Calculated properties

Nb (Fd-3m) / r²SCAN / volume: 18.7 Å³ per atom [lab value: Nb (Im-3m): volume = 17.98 Å³/atom (diffraction)]
GaAl$_{4}$Sb$_{5}$ (#119) / DSH / theoretical band gap: 1.60 eV [lab value: Al0.8Ga0.2Sb (alloy, F-43m): band gap = 1.49 eV (300 K, cast ingot, p-type 8.6e17 to 2.8e18 cm-3, optical)]
Li$_{2}$PbGeS$_{3}$Se (#9) / r²SCAN / energy of formation: -0.94 eV per atom
C$_{6}$H$_{8}$N$_{10}$O$_{10}$ (#2) / PET-OMAD-S+D3(BJ) (machine-learned potential) / volume: 9.9 Å³ per atom [lab value: volume = 10.11 Å³/atom (173 K, diffraction)]
InScGe$_{2}$O$_{7}$ (#12), ordering with C2 symmetry, 67% of pairs unlike / r²SCAN / density: 4.935 g/cm³ / mean distance to the nearest neighbour: 1.815 Å / lattice constant a: 10.63 Å / lattice constant b: 8.761 Å / lattice constant c: 6.658 Å / β of the conventional cell: 115.1 °
CoIn$_{4}$Ni$_{8}$ (#12) / MACE-MPA-0 (machine-learned potential) (remark: without LO-TO splitting) / top optical phonon: 219 cm⁻¹
SrAt2 (P-3m1) / r2SCAN+D3(BJ) / bulk modulus: 11 GPa
monoclinic Ni$_{3}$Se$_{4}$ / PBEsol+DMFT / theoretical band gap: 0.00 eV [lab value: band gap = 0 eV (metallic, no gap)]